DFT results

Within WC, In$_5$GaPSbAs$_4$ (Cm) is found to have a formation energy of -0.17 eV/atom.
Within SevenNet-0 (machine-learned potential), NiAs-type PtBi(10$\bar{1}$0) surface (thickness t = 15.1 Å) is found to have a surface energy of 0.46 J/m2.
Within PET-OMAD-S (machine-learned potential), GaSb(110) surface (thickness t = 4.3 Å) is found to have a surface energy of 0.46 J/m2.
Within DFT-PBEsol, hexagonal Gd$_2$O$_3$(0001) surface (thickness t = 5.8 Å) is found to have an ionization potential of 5.86 eV.
ordered NiGe$_{0.5}$Si$_{0.5}$(010) surface (Pmc2$_1$) (thickness t = 16.9 Å) was studied in DFT-PBEsol, where its density of states within about 0.2 eV of the Fermi level equals 0.436 states/eV per atom.
Within DFT-r2SCAN, a Si dopant on a P site (Si$_\text{P}$) in Li$_3$PS$_4$ (Fmm2) (at a (110) biaxial strain of -0.75% (ordered structure's axes), site fraction 1/4) (remark: doubtful: it includes the strain energy of another functional's geometry) is found to have a substitution energy of 0.18 eV.
The (10-10) surface of wurtzite InSb (P63mc) (8.1 Å film) was studied in DFT-PBE, where its surface energy equals 0.30 J/m2.
A neutral Sn-on-Ge antisite (Sn$_\text{Ge}$) in ordered ZnSn$_{0.5}$Ge$_{0.5}$O$_3$ (R3) (relative to the pure elements, supercell of 40 atoms) was studied in DFT-PBE, where its formation energy equals 0.10 eV.
Within DFT-PBEsol, HfSiO$_4$(010) surface (Cmmm) (thickness t = 6.5 Å) is found to have an electron affinity of 5.31 eV.
Within DFT-r2SCAN, bcc Fe is found to have a volume of 11.9 Å³/atom. In the lab, Fe (Im-3m) shows a volume of 11.76 Å³/atom (298 K, diffraction).
HfO$_2$(010) surface (P2$_1$2$_1$2) (thickness t = 10.3 Å) was studied in HSE06@PBE, where its electron affinity equals 1.56 eV. In experiments on HfO2 (phase not stated), the electron affinity is 2.5 eV.
Within HSE06@PBE, GaAl$_2$Sb$_3$(010) surface (Imm2) (thickness t = 19.8 Å) is found to have a calculated band gap of 1.15 eV.